DFT results

When Pt4Pd (R-3m) is calculated with r2SCAN meta-GGA, the mean density of states in a window of roughly ±0.2 eV centred on E_F is 1.750 states/eV per atom.
When Ti4B3C (Cm, monoclinic) is calculated with DFT (PBEsol) (remark: doubtful: the cell and its end members may not have kept one structure), the mixing energy relative to TiB and TiC in the Cmcm structure is 46.92 meV atom⁻¹.
We ran DFT-LDA on BiO2 (C2/c) (+3% uniaxial strain along [001], other dimensions held) and found that its calculated energy band gap is 0.97 eV. In experiments on unstrained BiO2 (C2/c), the optical gap is 2.0 eV (at an unstated temperature).
We ran EAM (force field) on TaPdCu4 (F-43m) and found that its isotropic aggregate V_P is 4.416 km/s, its S-wave velocity of the polycrystalline material is 2.261 km/s and its Debye temperature Θ_D from the average sound velocity is 319.5 K.
When rutile VO2 (P42/mnm) (+0.75% biaxial strain in the (110) plane) is calculated with DFT (PBEsol), the volume per atom is 9.7 Å^3/atom. In the lab, unstrained VO2 (P42/mnm) shows a volume of 9.77 Å³/atom (diffraction).
We ran HSE06+D3(BJ) on PtBr2ClI (C2/m, monoclinic) and found that its m_e* is 0.45 m_0.
We ran HISS on WFe4 (I4/mmm) (remark: doubtful: it relaxed to a cell whose proportions differ from the given one's by over 8%) and found that its mean density of states in a window of roughly ±0.2 eV centred on E_F is 0.327 states/eV per atom, its spin polarisation in the vicinity of the Fermi level is 2.79 % and its maximum spin magnetic moment on a single atom is 3.179 μ_B.
When CSi3Ge4 (P3m1, trigonal) is calculated with r2SCAN meta-GGA, the volume per atom is 19.0 Å^3/atom.
We ran AM05 on MgY3C (Pm-3m, cubic) and found that its volume per atom is 24.1 Å^3/atom.
When Rh3Ag2Sb (P-3m1) (+1.2% biaxial strain in the (0001) plane) is calculated with DFT (PBEsol), the mean density of states in a window of roughly ±0.2 eV centred on E_F is 0.901 states/eV per atom, the energy difference ΔE with respect to the unstrained lattice is 4.984 meV atom⁻¹ and the mean in-plane stress (negative in compression) is 4.212 GPa.
We ran DFT (PBEsol) on perovskite lanthanum indate ([100] axis strained uniaxially by -1.5%) and found that its calculated smallest direct gap is 2.890 eV.
We ran AM05 on LiSn2I5 (C2, monoclinic) ([100] axis strained uniaxially by +2%) and found that its volume per atom is 40.5 Å^3/atom.
We ran DFT (PBEsol) on Li2RaGeSe4 (I-42m, tetragonal) and found that its elastic stiffness c13 is 24.34 GPa, its elastic stiffness c33 is 45.36 GPa, its elastic stiffness c44 is 15.66 GPa, its Poisson's ratio from the Hill-averaged bulk and shear moduli is 0.295, its isotropic aggregate V_P is 3.406 km/s and its S-wave velocity of the polycrystalline material is 1.837 km/s.
We ran DFT (PBEsol) on CrIr2Zn (Cmmm, orthorhombic) and found that its volume per atom is 13.1 Å^3/atom.
We ran LDA+U on SmAg2In (I4/mmm, tetragonal) and found that its calculated energy band gap is 0.00 eV.
When Ag2HgCl2Br2 (C2, monoclinic) (+2.25% [001]/[010] shear strain) is calculated with DFT (PBEsol), the calculated smallest direct gap is 1.116 eV.
When SrMgSi (Pnma, orthorhombic) is calculated with r2SCAN meta-GGA, the Debye temperature Θ_D from the average sound velocity is 380.3 K.
We ran r2SCAN meta-GGA on YRhSe (F-43m, cubic) (lattice parameters set to YRhTe values) and found that its mean nearest-neighbour distance is 2.816 Å and its mean distance d_avg of the 4 nearest atoms from the Se site is 2.816 Å.
We ran r2SCAN meta-GGA on Ba3BeN2Se (P4/mmm) and found that its hole conductivity effective mass (directional harmonic mean) is 0.814 m_0.
When Ni2Cd3 (P-3m1, trigonal) (lattice parameters set to Pd2Cd3 values) is calculated with DFT (PBEsol), the frequency of the lowest Γ-point optical mode (negative values denote imaginary frequencies) is 71.07 cm⁻¹.
When Sr2CuIrIn4 (Amm2) is calculated with r2SCAN+rVV10, the calculated energy band gap is 0.00 eV.
We ran HSE06 hybrid DFT on Ni2CuAl (I4/mmm, tetragonal) and found that its volume per atom is 11.3 Å^3/atom.
We ran DFT (PBEsol) on HgMn3STe3 (C2) (remark: doubtful) and found that its hole conductivity effective mass (directional harmonic mean) is 0.991 m_0.
When Ga2Al3N5 (I4/mmm, tetragonal) is calculated with r2SCAN meta-GGA, the frequency of the lowest Γ-point optical mode (negative values denote imaginary frequencies) is 125.0 cm⁻¹, the lattice thermal conductivity at 300 K, averaged over x, y and z is 24.64 W/(m·K), the κ_L (⊥ c, 300 K) is 27.06 W/(m·K) and the isotopically pure lattice thermal conductivity κ_pure at 300 K, averaged over x, y and z is 24.81 W/(m·K).
When BeZn4SeTe4 (Imm2) (+1.5% biaxial strain in the (001) plane, other dimensions held) is calculated with WC, the calculated smallest direct gap is 1.197 eV.
When TiPtO4 (I41md, tetragonal) is calculated with r2SCAN meta-GGA, the formation enthalpy is -1.96 eV/atom.
We ran DFT-LDA on SrBaTi2N4 (P4mm, tetragonal) (remark: doubtful: it includes the strain energy of another functional's geometry) and found that its formation enthalpy is -1.67 eV/atom.
When CuGa2AsSe2 (I-4m2, tetragonal) (lattice parameters set to CuGa2AsTe2 values) is calculated with r2SCAN meta-GGA, the mean nearest-neighbour distance is 2.548 Å and the mean distance d_avg of the 4 nearest atoms from the Se site is 2.560 Å.
When magnesium carbonate (MgCO3) (P321, trigonal) ([0001] axis strained uniaxially by -1%) is calculated with mBJ, the calculated energy band gap is 7.33 eV.
When NiSiP (F-43m, cubic) is calculated with PBEsol+DMFT, the largest lasting magnetic moment of any d shell in the paramagnetic regime is 0.044 μ_B, the largest equal-time local magnetic moment of any d shell is 0.989 μ_B and the quasiparticle mass renormalization is 1.073.
We ran r2SCAN meta-GGA on La2SeSCl2 (Pmn21, orthorhombic) and found that its m_e* is 0.76 m_0.
We ran HSE06 hybrid DFT on Ge3Si7 (Imm2, orthorhombic) (lattice parameters set to Sn3Si7 values) and found that its calculated smallest direct gap is 1.150 eV.